First-principles data

compound; symmetry; system; lab value; method; remark; result
Cd3Hg4Se2Te5; R3m; same cell size and shape as Hg4Zn3Se2Te5; -; r2SCAN meta-GGA; -; "mean distance to the nearest neighbour 2.688 Å; mean distance from the Cd site to its 4 nearest neighbours 2.705 Å"
Cd2Au2YMg; P-3m1; +0.5% (0001) biaxial strain; -; DFT (PBEsol); -; lowest optical phonon at the zone centre (negative if imaginary) 51.62 cm⁻¹
Ni2CaBaSi2; P4mm; -; -; vdW-DF3-opt2; -; volume 22 Å³/atom
chalcopyrite BeSiN2; I-42d; +2% biaxial strain in the (110) plane, other dimensions held; -; r2SCANh; -; computed band gap 4.9 eV
Ga2InNAs2; Imm2; applied [100]–[001] shear of +3.38%; -; DFT (PBEsol); -; "density of states within about 0.2 eV of the Fermi level 0.090 states/eV per atom; energy relative to the unstrained cell 3.477 meV/atom; shear stress 1.662 GPa"
AuRb2Cs2Br3; Cmmm; -; -; DFT (PBEsol); -; volume 43 Å³/atom
Pt2NaSe3; R-3m; -; -; PET-OMat-S (machine-learned potential); -; formation energy -0.6 eV/atom
InGeS3; C2/m; -3% (001) biaxial strain; -; r2SCAN+D3(BJ); -; volume 22 Å³/atom
Zn5Cd2S7; R3m; -; -; r2SCAN+D3(BJ)-ATM; doubtful: it includes the strain energy of another functional's geometry; formation energy -1.0 eV/atom
Al6Os2FeTi2Hf; Imm2; -; -; DFT (PBEsol); doubtful; hole mass (harmonic mean over directions) 0.647 m_e
InAg; P21/m; -; -; DFT (PBEsol); -; "lattice constant a 3.386 Å; lattice constant b 4.526 Å; lattice constant c 5.552 Å; density 9.103 g/cm³; mean distance to the nearest neighbour 2.823 Å; β of the conventional cell 107.3 °"
L12 Ni3Mn; Pm-3m; uniaxial [001] strain of +1%; -; MEAM (force field); without LO-TO splitting; highest zone-center phonon 318 cm-1
MgCs2I4; I4/mmm; -; -; HSE06 hybrid DFT; -; hole mass (harmonic mean over directions) 0.903 m_e
AlGa3In2P6; Pmm2; -; -; GFN1-xTB (tight binding); -; lowest optical phonon at the zone centre (negative if imaginary) 51.75 cm⁻¹
Ti4GeC2S; P-6m2; -; -; DFT-LDA; -; density of states within about 0.2 eV of the Fermi level 0.363 states/eV per atom
Ni2AuAg; Fm-3m; on the lattice of Ni2AuSn; -; BEEF-vdW; -; computed band gap 0.0 eV
TaMoCo4; F-43m; on the lattice of HfMoCo4; -; HSE06 hybrid DFT; -; magnetic moment 1.3 μB/atom
AlGaNP; R3m; -; -; PET-OMAD-S (machine-learned potential); -; volume 15 Å³/atom
CaBaSbBr; R-3m; -; -; r2SCAN meta-GGA; -; computed smallest direct gap 2.353 eV
Zn2In; I4/mmm; -; -; r2SCAN meta-GGA; -; computed band gap 0.0 eV
InAuZr; Cmcm; -; -; optB88-vdW; -; density of states within about 0.2 eV of the Fermi level 0.454 states/eV per atom
SrZrSeO6; P312; -; -; OFR2; -; formation energy -2.1 eV/atom
InAlSb2; P-4m2; -1.6% biaxial strain in the (001) plane; -; PET-MAD-S 1.6+D3(BJ) (machine-learned potential); without LO-TO splitting; highest zone-center phonon 331 cm-1
V6Pb2BaO18; C2; applied [001]–[010] shear of +4.5%; -; DFT-LDA; -; computed smallest direct gap 2.723 eV
Ti2SnSe6; R-3; -; -; rVV10; -; "density of states within about 0.4 eV of the Fermi level 0.449 states/eV per atom; shear modulus (Hill average) 13.38 GPa; Young's modulus (Hill average) 35.89 GPa; elastic constant C11 76.74 GPa; elastic constant C12 39.19 GPa; elastic constant C13 24.01 GPa"
CdAgNaGeSe4; I-4; uniaxial [100] strain of +0.5%; -; PET-MAD-S 1.6 (machine-learned potential); -; lowest optical phonon at the zone centre (negative if imaginary) 29.20 cm⁻¹
NiIrMnV; Pmmm; uniaxial [100] strain of -1%; -; r2SCAN meta-GGA; doubtful; "longest distance from Ir to its first shell of neighbours 2.648 Å; mean transverse strain 0.372 %"
InSc3GaN5; Imm2; -; -; PET-OMAD-S (machine-learned potential); without LO-TO splitting; highest zone-center phonon 639 cm-1
AuTa4SiC2; P-6m2; -; -; HISS; -; computed band gap 0.0 eV
zinc telluride; F-43m; uniaxial [110] strain of -2.4%; unstrained ZnTe (F-43m): volume 28.08 Å³/atom (diffraction); r2SCAN meta-GGA; -; volume 28 Å³/atom
ordered MgS0.5Te0.5; I-42d; at p = 1 GPa; -; PET-OMAD-S+D3(BJ) (machine-learned potential); -; "mean lattice thermal conductivity at 300 K 4.355 W/(m K); lattice thermal conductivity across the c axis at 300 K 4.471 W/(m K); lattice thermal conductivity along the c axis at 300 K 4.123 W/(m K); mean lattice thermal conductivity at 300 K with a single isotope of each element 4.455 W/(m K)"
InRuSr2O6; Fm-3m; -; -; DFT (PBEsol); not the ground state; "Poisson's ratio (Hill average) 0.308; longitudinal speed of sound in a polycrystal 6.389 km/s; transverse speed of sound in a polycrystal 3.366 km/s; elastic Debye temperature 476.1 K"